indium aluminum sulfide (InAlS2) (space group C2/m, No. 12)
functional: DFT-LDA
calculated energy band gap: 0.00 eV

scheelite scandium orthovanadate, uniaxially strained by -2.4% along [110]
functional: HSE
calculated energy band gap: 3.87 eV
experiment: unstrained ScVO4 (I41/amd): optical gap = 3.49 eV (77 K, lowest band of the luminescence excitation spectrum)